Task: estimate the RPA@PBEsol result for Al2FeNi (P4/mmm, no. 123) (remark: doubtful: it includes the strain energy of another functional's geometry).
Answer: enthalpy of formation -0.45 eV per atom
Measurements on AlFe0.5Ni0.5 (alloy, Pm-3m) find a formation enthalpy of -89 kJ/mol (high-temperature direct synthesis calorimetry).

Task: estimate the PET-OMat-S (machine-learned potential) result for C3PZr4 (R-3m, no. 166).
Answer: enthalpy of formation -1.02 eV per atom

Task: estimate the PET-OMAD-S (machine-learned potential) result for In3P2Sb (P31m).
Answer: enthalpy of formation -0.12 eV per atom

Task: estimate the optB88-vdW result for NiAg (Pmma) (remark: doubtful: it includes the strain energy of another functional's geometry).
Answer: enthalpy of formation 0.28 eV per atom